Task: estimate the DFT (r2SCAN) result for Ni3Ag2Ga (Cmmm).
Answer: E$_{form}$ 0.03 eV/atom

Task: estimate the HSE12 result for C$_{12}$H$_{10}$Cl$_2$HgN$_2$O$_4$ (P$\bar{1}$) (remark: doubtful).
Answer: hole eff. mass (directional harmonic avg.) 1.877 m₀

Task: estimate the DFT-PBEsol result for PdSn$_4$ (Ccce).
Answer: average volume per atom 23.6 Å³ per atom
Experimentally, it has a volume of 23.55 Å³/atom (diffraction).

Q: What does DFT (r2SCAN) give for IrGe$_4$ (P3$_1$21) (uniaxial strain ∥ [11$\bar{2}$0]: +1%)?
A: The density of electronic states g(E) within roughly 0.4 eV on either side of the Fermi level is 0.205 states/eV per atom, the E$_{strained}$ − E$_{unstrained}$ is 0.796 meV per atom and the tension-positive uniaxial stress is 1.503 GPa.

Q: What does LC-ωPBE give for Ag2TeCl6 (R-3) (+1% biaxial strain in the (11-20) plane)?
A: The calculated smallest valence-to-conduction band gap at the same k-point is 8.147 eV.

Q: What does PBEsol+D3(BJ) give for GaAlPAs (P3m1) (+1.5% (0001) biaxial strain)?
A: The average volume per atom is 21.7 Å³ per atom.

Q: What does DFT (r2SCAN) give for PdGeS (Pca2$_1$) (-0.75% (010) biaxial strain)?
A: The median photon energy of the optical transitions is 2.452 eV, the E$_{strained}$ − E$_{unstrained}$ is 1.754 meV per atom and the avg. in-plane stress (+ = tension) is -2.087 GPa.

Q: What does DFT (LDA) give for a sheet of ZnCl2 (-0.75% biaxial strain in its plane) (remark: without LO-TO splitting)?
A: The maximum zone-center phonon frequency (no LO-TO splitting) is 295 cm^-1.